* MnFe<sub>8</sub>Pt<sub>3</sub> [P2/m, No. 10]: GGA-PBEsol (remark: not the ground state) magnetic moment 2.02 μB/atom
* 2H delafossite copper(I) chromite: M11 magnetic moment 0.75 μB/atom
* double perovskite Ba<sub>2</sub>NiMoO<sub>6</sub> [Fm-3m, No. 225]: HSE06 magnetic moment 0.20 μB/atom
* Ta<sub>5</sub>Mn<sub>4</sub>Co [P4/mmm, No. 123]: GGA-PBEsol magnetic moment 0.15 μB/atom
* Pb<sub>4</sub>MnSe<sub>2</sub>Te<sub>3</sub> [I4mm, No. 107], -1.2% biaxial strain in the (001) plane: r²SCAN (remark: not the ground state) magnetic moment 0.50 μB/atom
* GaCoF6 [R-3], at 10 GPa: MS0 magnetic moment 0.50 μB/atom
* Na<sub>2</sub>MnS<sub>2</sub> [Ibam, No. 72]: rMS-RPBEl (remark: not the ground state) magnetic moment 1.00 μB/atom
* CrPt<sub>3</sub> [P6<sub>3</sub>/mmc, No. 194], spins up-up-down-down: LDA magnetic moment 0.00 μB/atom; vs observed: Cr0.25Pt0.75 (Pm-3m): saturation moment per atom = 0.63 μB (spontaneous magnetization)